DFT results

Crystal, Space group, System, Functional, Result, lab value
half-Heusler HfPtSn, -, -, vdW-DF2, a-axis lattice constant 6.541 angstrom, a = 6.31 Å (diffraction)
NaCl-type SmTe, -, 4f states included as valence states, revPBE, magnetization M 3.0 μB/atom, -
SrB4O7, Pmn2_1, -, "PET-OMATPES (a learned potential that was trained on r2SCAN), at its own relaxed structure and not DFT's", E_form -2.8 eV per atom, "formation enthalpy = -3332.6 kJ/mol (orthorhombic, 298 K)"
columbite MnNb2O6, -, -, r2SCANh, volume 12 Å³/atom, volume = 11.73 Å³/atom (diffraction)
B2 IrAl, Pm-3m, -, SCAN, volume 13 Å³/atom, -
half-Heusler TiNiSn, F-43m, -, revPBE+D3, a-axis lattice constant 5.851 angstrom, a = 5.935 Å (X-ray powder diffraction)
paratellurite (TeO2), -, -, DFT (r2SCAN), static relative permittivity 21, static permittivity = 23.44 (single crystal)
tetragonal CeC2, I4/mmm, -, "PET-OMATPES (a learned potential that was trained on r2SCAN), at its own relaxed structure and not DFT's", E_form -0.3 eV per atom, "formation enthalpy = -97.1 kJ/mol, or -0.335 eV/atom (tetragonal, 298 K)"